Calculated properties

| Crystal | Symmetry | Case | Method | Remark | Result | experimental value |
|---|---|---|---|---|---|---|
| CaMgIn | P4/nmm | at 1 GPa | PBEsol | - | atomic volume 26.5 Å^3/atom | - |
| 3R-MoSe2 | R3m | -1% uniaxial strain along [11-20] | r2SCAN+D3(BJ) | without LO-TO splitting | highest-frequency Γ mode without LO–TO splitting 355 1/cm | MoSe2 (bilayer, P63/mmc): highest zone-centre phonon = 354 cm⁻¹ (few layers, 2 layers, 4 K, near-resonant Raman) |